Simulation summary

TaSCl₃ in P4̄2₁m, no. 113
functional: r2SCAN+rVV10
volume: 26 Å³/atom

MoMn₂FeB₄ in Pm, no. 6
functional: r2SCAN
volume: 9 Å³/atom

Rh₃CuGa₂ in P3̄m1, no. 164
functional: PBE
volume: 14 Å³/atom

KSnI₃ in Pnma, no. 62
functional: r2SCAN
volume: 43 Å³/atom

Ba₄Cu₃TeO₁₂ in R3̄m, no. 166
functional: r2SCAN
volume: 13 Å³/atom

Mn₃Ni₄Cu₂Al₃ in Immm, no. 71
functional: r2SCAN
volume: 12 Å³/atom

NaCaP3O9 in P-1
functional: r2SCAN
volume: 12 Å³/atom

Er₂Rh₃Ga in R3̄m, no. 166
functional: r2SCAN
volume: 17 Å³/atom

inverse spinel Fe₂TiO₄ in Imma, no. 74
functional: r2SCAN+rVV10
volume: 11 Å³/atom
experimental value: Fe2TiO4 (Fd-3m): volume = 11.14 Å³/atom (diffraction)

TlFeS₂ in C2/m, no. 12
functional: r2SCAN
volume: 25 Å³/atom
experimental value: volume = 23.69 Å³/atom (diffraction)

ordered Hf₀.₅Zr₀.₅I₂ in P2/m, no. 10
functional: r2SCAN+rVV10
volume: 31 Å³/atom

OsGe₂ in P4/mmm, no. 123
functional: r2SCAN
volume: 16 Å³/atom